Computed values

* Ta5W2 (space group R-3m, No. 166): r²SCAN+rVV10 computed E_gap 0.00 eV
* Au4Zn (space group R-3m, No. 166): HSE12s computed E_gap 0.00 eV
* PdAg8 (space group I4/mmm, No. 139), (100) slab, 8.6 Å thick: MVS computed E_gap 0.00 eV
* Ca4H3F5 (space group P-43m, No. 215): r2SCAN computed E_gap 5.35 eV
* ZrTiO4 (space group P-421m), (100) surface, 4.7 Å film: EV93 computed E_gap 3.79 eV; vs measured: bulk ZrTiO4 (alloy, Pbcn): band gap 3.65 eV (diffuse reflectance at room temperature)
* TaAsTe (space group Immm, No. 71), (001) slab, 6.4 Å thick: BLYP computed E_gap 0.00 eV
* Sc4AsTe4 (space group C2/m), (010) surface, 8.0 Å film: r2SCAN computed E_gap 0.00 eV
* ScHfN (space group P3m1, No. 156), (11-20) slab, 8.0 Å thick: r²SCAN+SOC computed E_gap 0.00 eV
* La2Zn2AlIn (space group Cm, No. 8): r²SCAN+D3(BJ) computed E_gap 0.00 eV
* In2GaP3 (space group P-4m2, No. 115): HSE06 computed E_gap 1.58 eV
* Mg2La2Sb2N (space group I4/mmm, No. 139), (100) slab, 9.1 Å thick: HSE06 computed E_gap 0.17 eV
* MoWFe6Si4 (space group I4/mmm, No. 139): AM05 computed E_gap 0.00 eV
* TbB2, thin film exposing the (11-20) face, ~8 Å thick, outermost Tb replaced by Sc: PBEsol computed E_gap 0.00 eV
* LuHf2In5 (space group Cmmm, No. 65): HSE12+SOC computed E_gap 0.00 eV
* ZnIr2Sn2 (space group P-3m1, No. 164), (11-20) slab, 8.7 Å thick: HSE06 computed E_gap 0.00 eV
* MnIn (space group P4/mmm, No. 123): HSE06 computed E_gap 0.00 eV